cubic NbCd3 (space group Pm-3m) was studied in MACE-MPA-0 (machine-learned potential), where its B0 equals 103 GPa.
Within PET-OMat-S (machine-learned potential), rhombohedral CeZr (space group R-3m) is found to have a B0 of 56 GPa.
Within GFN1-xTB (tight binding), orthorhombic Ag3Cl2Br (space group Immm) is found to have a B0 of 59 GPa.
rhombohedral Ta8C5 (space group R-3m) was studied in PET-MAD-S 1.6 (machine-learned potential), where its B0 equals 241 GPa.
ZrHfCN (space group P4/mmm) was studied in PBEsol, where its B0 equals 264 GPa.
Within PBEsol, orthorhombic NbAg (space group Cmmm) (on the lattice of MoAg) is found to have a B0 of 215 GPa.
Within PBE+D4, In2AlP2As (space group P3m1) is found to have a B0 of 68 GPa.
Within GFN1-xTB (tight binding), zinc-blende InP (space group F-43m) is found to have a B0 of 68 GPa. As measured, it has a bulk modulus of 71 GPa (from measured elastic constants).
Sr2CuWSe6 (space group Fm-3m) was studied in PET-OMAD-S (machine-learned potential), where its B0 equals 65 GPa.
Within MACE-MPA-0 (machine-learned potential), orthorhombic hafnium germanate (space group Cmmm) is found to have a B0 of 195 GPa. In experiments on HfGeO4 (I41/a), the bulk modulus is 242 GPa.
trigonal Zn3SeTe2 (space group P3m1) was studied in LDA, where its B0 equals 59 GPa.
orthorhombic TaNbN2 (space group Imm2) was studied in PBEsol, where its B0 equals 351 GPa.
2H-silicon was studied in PBEsol, where its B0 equals 94 GPa. Experiment gives Si (diamond, Fd-3m) a bulk modulus of 98 GPa.
Within rigid-ion Morse (force field), rock salt zinc oxide is found to have a B0 of 191 GPa. In the lab, ZnO (Fm-3m) shows a bulk modulus of 194 GPa (powder, 300 K, high-pressure X-ray diffraction).
TaNb3Sb4 (space group C2) was studied in MACE-MPA-0 (machine-learned potential), where its B0 equals 148 GPa.
Within LDA, CuAu-ordered Ga2AsSb (space group P-4m2) is found to have a B0 of 63 GPa.
Within PBE, cubic lanthanum hexaboride (space group Pm-3m) is found to have a B0 of 174 GPa. In the lab, it shows a bulk modulus of 173 GPa (CaB6 type).
Within PET-MAD-S 1.6 (machine-learned potential), hexagonal Ru3Rh (space group P-6m2) is found to have a B0 of 267 GPa.
Within PET-OMAD-S (machine-learned potential), triclinic Sn2Ge5Si5 (space group P1) is found to have a B0 of 67 GPa.
Within PET-OMat-S (machine-learned potential), monoclinic InGa4AlAs6 (space group Cm) is found to have a B0 of 59 GPa.
Within PBEsol, hexagonal indium nitride (space group P63/mmc) is found to have a B0 of 166 GPa. As measured, InN (P63mc) has a bulk modulus of 125.5 GPa (powder, x-ray diffraction in a diamond-anvil cell).
Within r2SCAN, AuCu3-type ThSn3 is found to have a B0 of 74 GPa.
TaNbAl6 (space group Cmmm) was studied in PBEsol, where its B0 equals 136 GPa.
TiSi4C5 (space group I-4m2) was studied in GFN1-xTB (tight binding), where its B0 equals 188 GPa.
monoclinic MgCdZn2Te4 (space group Pm) was studied in PET-OMAD-S+D3(BJ) (machine-learned potential), where its B0 equals 47 GPa.
Within MACE-MPA-0 (machine-learned potential), orthorhombic EuZnSi (space group Immm) is found to have a B0 of 54 GPa.
Within PBEsol, NaCl-type lanthanum antimonide is found to have a B0 of 57 GPa. Measurements on LaSb (Fm-3m) find a bulk modulus of 71.5 GPa (powder, high-pressure X-ray diffraction).
Within PBEsol, WZ indium arsenide is found to have a B0 of 55 GPa. Experimentally, InAs (zincblende, F-43m) has a bulk modulus of 60 GPa.
Hf3Si3N8 (space group P-6) was studied in PET-OMAD-S (machine-learned potential), where its B0 equals 151 GPa.
Within GFN1-xTB (tight binding), monoclinic W2Mo2S7Se (space group Pm) (remark: doubtful: it relaxed to a cell whose proportions differ from the given one's by over 8%) is found to have a B0 of 57 GPa.
Within PET-OMat-S (machine-learned potential), hexagonal magnesium bromide (space group P63/mmc) is found to have a B0 of 28 GPa.
Within PBE, cubic Y4PSe3 (space group Pm-3m) is found to have a B0 of 82 GPa.